Simulation summary

crystal, symmetry, system, method, remark, ω_max(Γ) [cm-1], lab value
rhombohedral LaAuO2, R-3m, at a pressure of 8 GPa, GGA-PBEsol, without LO-TO splitting, 687, -
rock salt indium(III) nitride, -, uniaxial [110] strain of -3%, r²SCAN, without LO-TO splitting, 334, "InN (F-43m): highest zone-centre phonon 457 cm⁻¹ (film, Raman scattering)"